First-principles data

B-type gadolinium(III) oxide, Ca atom occupying a Gd lattice site (site 2 of 3), on 1 of 12 sublattice sites | HSE06 | computed largest eigenvalue gap in the neighborhood of the Fermi level: 4.723 eV | computed energy separation between the highest filled and lowest empty states: 0.162 eV | net μ_spin per cell: 76 μ_B | largest local spin magnetic moment μ_spin: 6.862 μ_B [experimental value: Gd2O3 (C2/m): optical gap 5.1 eV (roughly, at an unstated temperature, by electron energy-loss spectroscopy, on a thinned polycrystal)]